DFT results

We ran PBEsol+D3(BJ) on Ga2AlNAs2(100) in No. 119 (3.8 Å thick film) and found that its E_vac − E_CBM is 4.5 eV.

When Al2PAs(100) in No. 115 (9.9 Å thick film) is calculated with HSE06, the calculated energy gap is 1.5 eV.

We ran PET-OMat-S (machine-learned potential) on an In_Si center in willemite-II Si3N4 (substitution level 1/12) and found that its substitutional energy is 4.4 eV.

When S substituting for N in H4NF in P63mc (1 in 6) is calculated with PBEsol (remark: doubtful: it includes the strain energy of another functional's geometry), the substitutional energy is 5.1 eV.

We ran LDA on 1T-NiTe2(10-10) (13.3 Å thick film) and found that its workfunction is 4.9 eV. Measurements on NiTe2 (P-3m1) find a work function of 4.5 eV (single crystal, (0001) face, 300 K, low-energy cutoff in two-photon photoemission).

When the (11-20) surface of InGaSb2 (indium gallium antimonide) in No. 156 (4.5 Å thick film) is calculated with PBEsol+D3, the calculated E_g (direct) is 1.333 eV. Measurements on bulk Ga0.5In0.5Sb (alloy, F-43m) find a band gap of 0.43 eV.

We ran r2SCAN on I substituting for Te in trigonal Te in P3121 (1 in 27) (remark: doubtful: it includes the strain energy of another functional's geometry) and found that its substitutional energy is 0.3 eV.

We ran PBEsol on Ru2NbVO8 (ruthenium niobium vanadium oxide) in No. 71 and found that its DOS near E_F (about ±0.4 eV) is 0.601 states/eV per atom, its spin polarization ratio near the Fermi energy is 0.72 % and its maximum site-projected spin moment is 0.290 μB.

We ran r2SCAN on the (010) surface of TiCoNi2Al2 intermetallic in No. 38 (6.1 Å thick film) (remark: doubtful: the cell's symmetry or starting geometry may have kept it from a lower structure) and found that its workfunction is 4.6 eV.

We ran PET-OMat-S (machine-learned potential) on a neutral Li interstitial in rock-salt SnTe in Fm-3m (32-atom cell, Te-rich) and found that its defect formation enthalpy ΔH_f is -0.6 eV.

We ran PBE on the (10-10) surface of PbSnS2 (lead tin sulfide) in No. 166 (7.1 Å thick film) and found that its E_vac − E_CBM is 4.0 eV.

We ran LDA on the (10-10) surface of Cu2Al3 intermetallic in No. 164 (14.4 Å thick film) (remark: doubtful: it includes the strain energy of another functional's geometry) and found that its specific surface energy is 1.7 J/m2.

We ran PBEsol on a Te_Sb^× center in a sheet of BiSbTe3 (periodic cell with 20 atoms) and found that its out-of-plane distance between the outermost atoms is 7.538 angstrom, its mean radial shift ⟨Δr⟩ of the defect's first neighbours (negative if inward) is 0.078 angstrom and its maximum host-atom displacement is 0.339 angstrom.

We ran SevenNet-0 (machine-learned potential) on In8SeS5 in P2/m (remark: doubtful: it relaxed to a cell whose proportions differ from the given one's by over 8%) and found that its Voigt–Reuss–Hill shear modulus is 10.87 GPa, its Young's modulus (Voigt–Reuss–Hill average) is 28.32 GPa, its maximum zone-centre phonon frequency ω_max of the modelled cell is 250.9 cm^-1 and its ΔE_mix vs. Pnnm In4Se3 and Pnnm In4S3 is 0.798 meV/atom.

We ran PBE+D3(BJ) on a V_Si^× center in GeSiO4 in No. 14 (36-atom supercell, referenced to the pure elements) (remark: doubtful: it includes the strain energy of another functional's geometry) and found that its defect formation enthalpy ΔH_f is 14.1 eV.

We ran PBEsol on Rb2CaH4 (rubidium calcium hydride) in No. 139 and found that its unit-cell edge length a is 4.439 angstrom, its c is 14.58 angstrom, its D_calc is 2.486 g/cm^3, its mean NN distance is 2.419 angstrom and its minimum interatomic distance is 2.220 angstrom. In the lab, it shows a = 4.498, c = 14.829 Å (293 K, neutron powder diffraction).